DFT results

[r2SCAN meta-GGA] LaCo2Al9 in Cmc21: net magnetization = 0.00 μB per atom
[PBE0] triclinic Lu8Si4O19(O2) in P1, no. 1: formation enthalpy = -3.34 eV atom⁻¹
[HSE06 hybrid DFT] orthorhombic silver(I) fluoride in Cmcm, no. 63: calculated electronic band gap = 1.51 eV [experiment: AgF (rocksalt, Fm-3m): band gap = 2.8 eV (indirect)]
[the study of a defect (r2SCAN, against HSE06's band edges)] tetragonal zinc orthotitanate, Mn on the Ti site: defect formation enthalpy at mid-gap EF under the growth conditions most favourable to the defect = -0.19 eV
[r2SCAN meta-GGA] orthorhombic cesium metatitanate in Cmcm, no. 63: G-modulus = 23 GPa, Young's modulus = 61 GPa
[r2SCAN meta-GGA] rhombohedral Sr2Ni9B6 in R-3c, no. 167: bulk modulus = 161 GPa
[r2SCAN meta-GGA] titanium dioxide(B): area-averaged γ of the equilibrium crystal shape (ECS) = 0.78 J/m2, proportion of the equilibrium particle surface occupied by the dominant facet type = 36 %, equilibrium crystal shape (ECS) flatness = 1.13, particle elongation (Gibbs–Wulff construction) = 1.38, Wulff shape sphericity Ψ = 0.86, formation energy ΔEf for a 5 nm crystallite = -3.243 eV atom⁻¹ [experiment: TiO2 (rutile, P42/mnm): mean surface energy = 2.2 J/m² (calorimetry)]
[r2SCAN0] xenotime-type scandium arsenate: calculated electronic band gap = 7.49 eV
[r2SCAN meta-GGA] monoclinic Ta7Nb2Te in P21/c, no. 14: calculated electronic band gap = 0.00 eV
[r2SCAN meta-GGA] monoclinic Y2C2Te in C2/m, no. 12: G-modulus = 41 GPa, Young's modulus = 105 GPa
[r2SCAN meta-GGA] tetragonal CuNi14CoTh16N32 in I4, no. 79, neutral N monovacancy, N-rich regime: formation enthalpy = 0.45 eV
[r2SCAN+rVV10] monoclinic CsSbO2 in C2/c, no. 15: average volume per atom = 23.1 Å^3/atom
[HSE06 hybrid DFT] triclinic Hf2SnO5 in P-1, no. 2: calculated electronic band gap = 2.99 eV
[r2SCAN meta-GGA] trigonal Mn4FeGe3 in P-31m, no. 162: maximum local moment m_max = 3.45 Bohr magnetons, net magnetization = 1.58 T, spin polarization ratio at the Fermi energy (absolute value) = 15 %, magnetic energy difference ΔE = E_other − EFM (lowest-energy other order) = 90 meV per magnetic atom [experiment: Mn0.8Fe0.2Ge0.6 (alloy, P63/mcm): saturation moment per atom = 1.312 μB (Sucksmith balance)]
[r2SCAN meta-GGA] MnTa3S6 in P6322: net magnetization = 0.44 μB per atom
[r2SCAN meta-GGA] monoclinic Y11PaTa3MoO28 in P2, no. 3: average volume per atom = 13.2 Å^3/atom
[r2SCAN+rVV10] FeZr4Ru3Te4 in P-43m: theoretical density = 8.52 g/cc, ΔE vs. competing phases = 73 meV/atom, cohesive energy (E_coh) = 5.64 eV atom⁻¹
[r2SCAN meta-GGA] cubic La3AsTe3 in P213, no. 198: average volume per atom = 31.4 Å^3/atom
[GGA-PBEsol] PtSiS in Pca21: net magnetization = 0.00 μB per atom
[r2SCAN meta-GGA] trigonal Gd3O(CO3)3(OH) in P31c, no. 159: calculated electronic band gap = 4.33 eV
[r2SCAN meta-GGA] AlNbN2 in P63mc: net magnetization = 0.00 μB per atom
[r2SCAN meta-GGA] tetragonal ordered Ba0.5Sr0.5Pd2Si2 in P4/mmm, no. 123, (112) surface plane: surface energy σ = 0.91 J/m2
[r2SCAN meta-GGA] In3Zr9N10 in R-3m: calculated electronic band gap = 0.00 eV
[r2SCAN+rVV10 with independent particles and HSE06's gap, at long wavelengths] rhombohedral CsYS2 in R-3m, no. 166, gap: HSE06, wavelength: 589, thickness: 500: index of refraction n(λ → ∞) at the independent-particle level = 2.16, long-wavelength birefringence in the independent-particle approximation = 0.048
[r2SCAN meta-GGA] tetragonal ordered TiTa0.5Nb0.5C2 in I-4m2, no. 119: bulk modulus = 297 GPa
[r2SCAN meta-GGA] cubic Th4Ge3 in I-43d, no. 220: bulk modulus = 85 GPa
[HSE06+D3] monoclinic ScAlTeS2 in C2/m, no. 12: formation enthalpy = -1.41 eV atom⁻¹
[HSE06 with spin-orbit coupling] W3MoS8 in P-6m2: offset of the lowest direct bandgap above the fundamental bandgap (HSE06 hybrid functional with spin–orbit interaction) = 0.37 eV, decrease in the HSE06 bandgap on including SOC = 0.03 eV
[r2SCAN+U] orthorhombic Mg4NbV3F16 in Immm, no. 71: formation enthalpy = -3.32 eV atom⁻¹
[r2SCAN meta-GGA] triclinic Ca5Zn7Mo6O30 in P-1, no. 2: average volume per atom = 16.3 Å^3/atom
[r2SCAN meta-GGA] rhombohedral NaReN2 in R3m, no. 160: formation enthalpy = -0.49 eV atom⁻¹
[r2SCAN meta-GGA] trigonal Cd3Si2I6F8 in P-3, no. 147, (2-1-12) surface plane: surface energy σ = 0.07 J/m2